* half-Heusler MgPtSb (space group F$\bar{4}$3m, cubic): r²SCAN RMS Fermi speed 0.88 ×10⁶ m/s, logarithmic moment ω$_{ln}$ of the Eliashberg function 12 meV, coupling-weighted RMS phonon energy 16 meV, electron-phonon coupling constant λ times mean square phonon energy 100 meV², phonon energy at which the cumulative electron-phonon coupling λ(ω) reaches half its total 12 meV, maximum phonon energy 32 meV
* Lu2(CN2)3 (space group R-3c), N 1s core level: HSE06 binding energy relative to the valence band maximum 395.22 eV
* beta-B$_4$BaO$_7$: r²SCAN ion-clamped dielectric constant 3.15, lattice contribution to the static dielectric constant 5.87, index of refraction 1.77, birefringence Δn 0.005, reflectivity below the band gap 0.078, electronic polarizability 10.6 Å³ per formula unit [experiment: B4BaO7 (P21/c): refractive index 1.594 (powder, at 589 nm, least principal value, grain immersion in white light)]
* hexagonal MoN$_2$ (space group P$\bar{6}$m2, hexagonal): HSE06 + SOC intrinsic Seebeck coefficient along the a axis at 600 K -55 μV/K, intrinsic Seebeck coefficient along the a axis at 900 K -48 μV/K, intrinsic c-axis thermopower at 600 K 787 μV/K, intrinsic c-axis thermopower at 900 K 564 μV/K
* RbNaMgP2O7 (space group Cmc21), holes: HSE06 + SOC thermoelectric power at 900 K and a carrier density of 1e+18 cm⁻³ 797 μV/K, thermoelectric power at 900 K and a carrier density of 1e+19 cm⁻³ 599 μV/K, thermoelectric power at 900 K and a carrier density of 1e+20 cm⁻³ 400 μV/K, thermoelectric power at 900 K and a carrier density of 1e+21 cm⁻³ 198 μV/K
* Mg2PtSi (space group P63/mmc): r²SCAN maximum phonon frequency 415 cm⁻¹, mean phonon frequency 216 cm⁻¹, Debye temperature from the first moment of the phonon density of states 414 K, widest phononic band gap 0 cm⁻¹, zero-point energy 40.1 meV per atom, specific heat c$_v$ at 298 K 0.331 J/(g K)
* trigonal SSeW (space group P$\bar{3}$m1, trigonal): r2SCAN+rVV10 and r2SCAN mean longitudinal optical phonon energy 29 meV
* orthorhombic Ba$_2$I$_2$O (space group Ibam, orthorhombic), at 600 K: r2SCAN+rVV10 lattice thermal conductivity κ$_L$ in the a direction 0.37 W/m-K, LTC along the b-axis 0.39 W/m-K, lattice part of the thermal conductivity along c 0.88 W/m-K
* monoclinic AuGaS$_2$ (space group Cc, monoclinic), at 600 K: r²SCAN grain-interior phonon thermal conductivity parallel to a at 100 nm grain size 1.2 W/m-K, single-grain lattice thermal conductivity κ$_l$ (b axis, 100 nm grain) 0.61 W/m-K, c-axis κ$_{ph}$ within one 100 nm crystallite 0.78 W/m-K
* D03 LaMg$_3$: r²SCAN average second-order on-site IFC of La atoms 90 N/m, average second-order on-site IFC of Mg atoms 50 N/m
* YAuTe₂ (space group Amm2, No. 38): HSE06 + SOC thermoelectric power of the undoped crystal at 300 K -1 μV/K, thermoelectric power of the undoped crystal at 600 K -2 μV/K, thermoelectric power of the undoped crystal at 900 K -3 μV/K
* BiPdSbO6 (space group P312), at 600 K: r²SCAN frequency below which phonons contribute 50% of κ$_L$ in 100 nm grains 77 cm⁻¹, frequency below which phonons contribute 90% of κ$_L$ in 100 nm grains 272 cm⁻¹
* tetragonal CdCu$_2$GeTe$_4$ (space group I$\bar{4}$2m, tetragonal), conduction-band electrons: r2SCAN + SOC (remark: The undoped crystal's own electrons and holes change the coefficient by 10 μV/K or more up to 10¹⁹ per cm³ at 300 K, up to 10¹⁹ at 600 K and up to 10²⁰ at 900 K, and the second set's often at heavier doping and lower temperature too. Those values hang on the gap, and on giving electrons and holes the same relaxation time. r2SCAN usually makes a gap too narrow. HSE06 gives these bands a gap of 0.48 eV) thermoelectric power at 600 K and a carrier density of 1e+18 cm⁻³ -46 μV/K, thermoelectric power at 600 K and a carrier density of 1e+19 cm⁻³ -80 μV/K, thermoelectric power at 600 K and a carrier density of 1e+20 cm⁻³ -104 μV/K, thermoelectric power at 600 K and a carrier density of 1e+21 cm⁻³ -39 μV/K
* triclinic CrO$_{12}$Ti$_6$ (space group P$\bar{1}$, triclinic): r2SCAN+U average phonon frequency of the Cr atoms 318 cm⁻¹, average phonon frequency of the Ti atoms 287 cm⁻¹, average phonon frequency of the O atoms 452 cm⁻¹
* CrVMo2O6 (space group R3), at 600 K: r2SCAN+U cubic force at classical thermal amplitudes (% of harmonic) 21, four-phonon share of heat-carrying phonon scattering in per cent 5, percent of lattice heat conduction due to interband phonon tunneling 4
* triclinic Bi$_2$FeO$_8$Pd$_3$ (space group P$\bar{1}$, triclinic), at 300 K: r2SCAN+U frequency below which phonons contribute 50% of κ$_L$ in 100 nm grains 66 cm⁻¹, frequency below which phonons contribute 90% of κ$_L$ in 100 nm grains 238 cm⁻¹
* trigonal Sc$_2$Te$_3$ (space group P$\bar{3}$1c, trigonal), conduction-band electrons: r2SCAN + SOC (remark: The undoped crystal's own electrons and holes change the coefficient by 10 μV/K or more up to 10¹⁹ per cm³ at 300 K, up to 10²⁰ at 600 K and up to 10²⁰ at 900 K, and the second set's often at heavier doping and lower temperature too. Those values, of which some even have their sign reversed, hang on the gap, and on giving electrons and holes the same relaxation time. r2SCAN usually makes a gap too narrow. HSE06 gives these bands a gap of 0.54 eV) thermoelectric power at 300 K and a carrier density of 1e+18 cm⁻³ -84 μV/K, thermoelectric power at 300 K and a carrier density of 1e+19 cm⁻³ -429 μV/K, thermoelectric power at 300 K and a carrier density of 1e+20 cm⁻³ -255 μV/K, thermoelectric power at 300 K and a carrier density of 1e+21 cm⁻³ -81 μV/K
* HfZr2Se6 (space group P-3m1): r2SCAN and r2SCAN+rVV10 ion-clamped dielectric constant 10.3, lattice contribution to the static dielectric constant 25.9, index of refraction 3.21, birefringence Δn 0.996, reflectivity below the band gap 0.275, electronic polarizability 41.4 Å³ per formula unit
* BaRhIn2 (space group Cmcm): r²SCAN RMS Fermi speed 0.59 ×10⁶ m/s, logarithmic moment ω$_{ln}$ of the Eliashberg function 9.4 meV, coupling-weighted RMS phonon energy 11 meV, electron-phonon coupling constant λ times mean square phonon energy 48 meV², phonon energy at which the cumulative electron-phonon coupling λ(ω) reaches half its total 10 meV, maximum phonon energy 20 meV
* Ca4CoO6 (space group R-3c): r2SCAN+U 1D u$_{rms}$(Ca) at 0 K 0.046 angstrom, 1D u$_{rms}$(Co) at 0 K 0.034 angstrom, 1D u$_{rms}$(O) at 0 K 0.056 angstrom
* K2PbO3 (space group Cmc21): r²SCAN elastic constant C$_{11}$ 78.4 GPa, elastic constant C$_{12}$ 32.7 GPa, elastic constant C$_{13}$ 15.2 GPa, elastic constant C$_{22}$ 55.0 GPa, elastic constant C$_{23}$ 30.7 GPa, elastic constant C$_{33}$ 125 GPa
* K4CaU3O12 (space group Im-3m): r²SCAN (remark: has imaginary modes) static ε$_r$ 14.6
* trigonal BiCoO$_6$Se (space group P$\bar{3}$1c, trigonal), at 600 K: r2SCAN+U lattice thermal conductivity 3.9 W/m-K, isotope-pure lattice thermal conductivity (LTC) 4.0 W/m-K, lattice thermal conductivity of a polycrystal with 100 nm grains 3.5 W/m-K, thermal diffusivity α (lattice only) 1.2 mm²/s, C$_V$ per unit volume 3.26 MJ/(m³ K), specific-heat-weighted anharmonic phonon linewidth in percent of frequency 2.2
* trigonal SeSr$_3$Te$_2$ (space group P$\bar{3}$m1, trigonal): r2SCAN+rVV10 specific heat c$_v$ at 298 K 0.245 J/(g K)